Computed values

CsCl-type GdRh
functional: DFT (PBE)
volume: 20.8 Å^3/atom
measured: volume = 20.27 Å³/atom (diffraction)

antifluorite dimagnesium germanide (Fm-3m)
functional: r2SCAN-L
unit cell dimension a: 6.331 angstrom
measured: a = 6.361 Å (CaF2 type, X-ray powder diffraction)

BaMnF4 (barium manganese tetrafluoride) (Cmc21)
functional: B3LYP
volume: 16.6 Å^3/atom
measured: volume = 15.93 Å³/atom (255 K, diffraction)

NaOsO3 (Pnma)
functional: LAK
C33: 275 GPa
C44: 73.1 GPa
C66: 80.6 GPa